α′-Ag₃In (Pm-3m) | HISS | cell volume per atom: 18.6 Å3/atom; vs measured: volume = 17.79 Å³/atom (diffraction)
Ti₂NbIn (Fm-3m) | PET-OMat-S (machine-learned potential) (remark: without LO-TO splitting) | maximum zone-center phonon frequency (no LO-TO splitting): 230 cm⁻¹
Zr₂Al₃Ge (Pmm2) | MACE-MPA-0 (machine-learned potential) (remark: without LO-TO splitting) | maximum zone-center phonon frequency (no LO-TO splitting): 472 cm⁻¹
BaYZn₂Ge₂ (P-3m1) | vdW-DF3-opt2 | average DOS within approximately ±0.2 eV of the Fermi level: 0.602 states/eV per atom
MgCN₂ (R-3m), (0001) plane strained biaxially by +2%, remaining dimensions unchanged | DFT (LDA) | strain-induced change in total energy: 5.202 meV atom⁻¹ | average of the two in-plane principal stresses (tension taken as positive): 3.751 GPa
Al₃PN₂ (P3m1) | DFT (PBEsol) | c33: 306.1 GPa | c44: 47.08 GPa | VRH Poisson's ratio: 0.313 | empirically predicted hardness HV: 8.265 GPa | speed of sound (longitudinal, polycrystalline): 8.276 km/s | aggregate shear-wave velocity VS: 4.316 km/s
SnGeSi₄ (Imm2), at 1 GPa | PET-OMat-S (machine-learned potential) | cell volume per atom: 22.9 Å3/atom
YAgCuIn (F-43m) | DFT (PBEsol) | average DOS within approximately ±0.2 eV of the Fermi level: 0.352 states/eV per atom | Fermi-surface average of vF: 7.090 10⁵ m/s | Voigt–Reuss–Hill shear modulus: 32.26 GPa | VRH Young's modulus: 86.81 GPa | c11: 121.4 GPa | c12: 79.79 GPa
LiNbO3-type MgTiO₃ | hybrid DFT (HSE06) | computed minimum direct band gap: 5.333 eV; vs measured: MgTiO3 (R-3): band gap = 3.7 eV (298 K)
chalcopyrite CuTlTe₂, in the CuInTe₂ lattice | DFT (PBEsol) | average DOS within approximately ±0.2 eV of the Fermi level: 0.105 states/eV per atom
LiO₈ (C2) | AM05 | average DOS within approximately ±0.2 eV of the Fermi level: 0.296 states/eV per atom
V4GaC2P (P-6m2) | PET-OMAD-S (machine-learned potential) | B0: 190 GPa
In₂MnCdF₆ (Fm-3m) | hybrid DFT (HSE06) (remark: not the ground state) | electron effective mass: 0.47 mₑ
InAl₃P₃Bi (P3m1) | PET-OMat-S (machine-learned potential) | heat of formation: -0.26 eV atom⁻¹
AuZrPO₅ (C2/c) | DFT (LDA) | computed minimum direct band gap: 2.303 eV
W3TiV2C6 (P3m1) | hybrid DFT (HSE06) | heat of formation: -0.22 eV atom⁻¹
ScMgPt₂Al (I-4m2) | DFT (LDA) | heat of formation: -0.85 eV atom⁻¹
NbVCo₂Sb₂ (P-4m2) | DFT (r2SCAN) | average DOS within approximately ±0.2 eV of the Fermi level: 0.577 states/eV per atom | spin polarisation near the Fermi level: 97.03 % | maximum site-projected spin moment: 2.121 μB
ZnCd3SSe2Te (Cm), +3% uniaxial strain along [010] | hybrid DFT (HSE06) | longest Te bond length in the first coordination shell: 2.823 angstrom | ⟨ε⊥⟩: -0.983 %
Co2Cu5Ni (P2/m) | EAM (force field) | Voigt–Reuss–Hill shear modulus: 61.05 GPa | VRH Young's modulus: 158.4 GPa | highest Γ-point phonon frequency of the simulation cell: 296.9 cm⁻¹ | mixing enthalpy with respect to R-3m CoNi₃ and R-3m CoCu₃: 10.31 meV atom⁻¹ | VRH Poisson's ratio: 0.298 | speed of sound (longitudinal, polycrystalline): 4.880 km/s
NaLiNb₂O₆ (R3) | DFT (PBEsol) | cell volume per atom: 11.9 Å3/atom
KRb3Pt2H4 (P-4m2) | DFT (r2SCAN) (remark: without LO-TO splitting) | maximum zone-center phonon frequency (no LO-TO splitting): 2013 cm⁻¹
YSc2InN4 (P4/mmm) | DFT (PBEsol) | electron effective mass: 0.10 mₑ
K₂AuCuS₂ (C2/m), in the K₂AuCuSe₂ lattice | hybrid DFT (HSE06) | computed band gap: 2.36 eV